Within r²SCAN, the (221) surface of B2 NiAl (Pm-3m) (no spin) is found to have a work function φ of 4.61 eV. As measured, NiAl (CsCl structure (B2), Pm-3m) has a work function of 4.81 eV ((110) face, photoemission low-energy cutoff).
Within r²SCAN, the Y2Be2SiO7(100) surface (P-42_1m, #113) is found to have an ionization potential of 5.99 eV.
Within r²SCAN+rVV10, GaSnTaO6 (P4_2nm, #102) is found to have a volume of 11.2 Å³/atom.
TbV4Fe8 (I4/mmm, #139) was studied in r²SCAN, where its G-modulus equals 71 GPa and its Young's modulus equals 182 GPa.
Si2N3H (P6_3/m, #176) was studied in r²SCAN, where its clamped-ion permittivity ε∞ computed with the r2SCAN functional equals 2.97.
Within r²SCAN, In2SiO3 (Cmc2_1, #36) is found to have a volume of 18.4 Å³/atom.
Within r²SCAN+rVV10, Sn2(PO4)F (P2_1/c, #14) is found to have a crystallographic density Dx of 4.51 g/cm^3, an energy above the convex hull of competing phases of 24 meV atom⁻¹ and a crystal binding energy relative to isolated atoms of 4.93 eV atom⁻¹.
Within r²SCAN, CuI (P4_2/m, #84) is found to have a crystallographic density Dx of 5.20 g/cm^3, an energy above the convex hull of competing phases of 7 meV atom⁻¹ and a crystal binding energy relative to isolated atoms of 2.78 eV atom⁻¹. When CuI (F-43m) is measured, the density is 5.7 g/cm³ and the cohesive energy is 123 kcal/mol, or 2.67 eV per atom (four-coordinate structure).